Simulation summary

MACE-MPA-0 (machine-learned potential) run on TiNiIn (P63/mmc) finished: atomic volume = 15.7 Å3/atom
r2SCAN run on orthorhombic Hf₃Ti₃Al₂ (No. 25), 1 + 1 superlattice finished: atomic volume = 18.6 Å3/atom
MACE-MPA-0 (machine-learned potential) run on cubic Rh₃Ni (No. 221) finished: atomic volume = 13.6 Å3/atom
HSE06 run on orthorhombic Hf₂TiN (No. 65) finished: atomic volume = 16.4 Å3/atom
HSE06+D3(BJ) run on monoclinic ZrTiSe₄ (No. 12) finished: atomic volume = 22.1 Å3/atom; vs measured: ZrTiSe4 (P2/m): volume 23.13 Å³/atom (diffraction)
r²SCAN+D3(BJ) run on monoclinic VWIr₄ (No. 13), 2 + 2 superlattice finished: atomic volume = 14.1 Å3/atom
SCAN+rVV10 run on YCu3AsP (P-3m1), 2 + 2 superlattice finished: atomic volume = 15.1 Å3/atom
r2SCAN run on TaNbWAl (P4/mmm), 4 + 4 superlattice finished: atomic volume = 16.9 Å3/atom
r2SCAN run on tetragonal UBiTe (No. 129) finished: atomic volume = 31.1 Å3/atom
r2SCAN run on tetragonal Sc₂Pt₂Pd₂ZnCd (No. 115), 1 + 1 superlattice finished: atomic volume = 16.4 Å3/atom
r²SCAN+D3(BJ) run on monoclinic Ti₄TeSSe₆ (No. 6) finished: atomic volume = 22.6 Å3/atom
MACE-MPA-0 (machine-learned potential) run on orthorhombic Ti₃Al (No. 59) finished: atomic volume = 16.6 Å3/atom; vs measured: Ti3Al (P63/mmc): volume 16.72 Å³/atom (300 K, diffraction)
r2SCAN run on orthorhombic InGa₂P₂Sb (No. 44) finished: atomic volume = 24.5 Å3/atom
PBEsol run on hexagonal RbZnAs (No. 194) finished: atomic volume = 27.8 Å3/atom
PET-OMat-S (machine-learned potential) run on Nb3TaTiMo2 (R3m), 1 + 1 superlattice finished: atomic volume = 17.3 Å3/atom
LDA run on tetragonal Li₄AgAuSb₂ (No. 115), 2 + 2 superlattice finished: atomic volume = 17.0 Å3/atom
MACE-MPA-0 (machine-learned potential) run on monoclinic Sr₂FeCuO₄ (No. 12), 2 + 2 superlattice (remark: not the ground state; doubtful: it relaxed to a cell whose proportions differ from the given one's by over 8%) finished: atomic volume = 15.1 Å3/atom
HSE12 run on tetragonal Ba₂MgZnN (No. 123) finished: atomic volume = 27.6 Å3/atom
r2SCAN run on In2AlGaN3As (P3m1), 1 + 1 superlattice finished: atomic volume = 15.8 Å3/atom
PET-OMat-S (machine-learned potential) run on GdScCu4 (Pmna), 2 + 2 superlattice finished: atomic volume = 16.9 Å3/atom
PBEsol run on monoclinic Ir₃SiGe (No. 13), 2 + 2 superlattice finished: atomic volume = 14.6 Å3/atom
MACE-MPA-0 (machine-learned potential) run on orthorhombic Co₄Pd (No. 71) finished: atomic volume = 12.0 Å3/atom
HSE06 run on tetragonal Hf₂Fe₂Ir₂AlGa (No. 115), 2 + 2 superlattice finished: atomic volume = 14.5 Å3/atom
rigid-ion Morse (force field) run on Mg2SnGeO6 (Amm2), 2 + 2 superlattice finished: atomic volume = 10.2 Å3/atom